First-principles data

When monoclinic CuZn3Hg2Mg2S8 (space group No. 6) is calculated with optPBE-vdW (remark: doubtful: it includes the strain energy of another functional's geometry), the ΔEf is -0.77 eV atom⁻¹.
When monoclinic Ge (space group No. 12) is calculated with DFT (LDA), the mean atomic volume is 22.7 Å^3/atom. Experimentally, Ge (Fd-3m) has a volume of 22.63 Å³/atom (298 K, diffraction).
We ran HSE06+D3 on C4H8N2O2Se (space group P-1) and found that its theoretical bandgap energy is 3.40 eV.
We ran PBEsol+DMFT on rhombohedral intermetallic Ba2CoAu (space group No. 160) and found that its largest long-lived d-shell local moment in the paramagnetic state is 1.022 μB, its largest instantaneous d-shell magnetic moment is 1.573 μB and its ratio of the quasiparticle effective mass to the band mass is 2.430.